r2SCAN+U run on Fe1 In2 Mn1 O6 in Ibca finished: average volume per atom = 11.9 Å³/atom
r2SCAN+U run on delafossite CuFeO2 in R-3m finished: average volume per atom = 11.4 Å³/atom [measured: volume = 11.41 Å³/atom (diffraction)]